Simulation summary

[hybrid DFT (HSE06)] beta-gallium oxyhydroxide: calculated minimum direct band gap = 5.21 eV, calculated SOC-corrected band gap = 5.21 eV [observed: GaO(OH) (Pnma): band gap = 4.9 eV (nanostructure, UV-vis absorption); GaO(OH) (α, Pnma): optical gap = 5.27 eV (direct allowed transition, sol-gel dip-coated film on quartz, UV-VIS absorption)]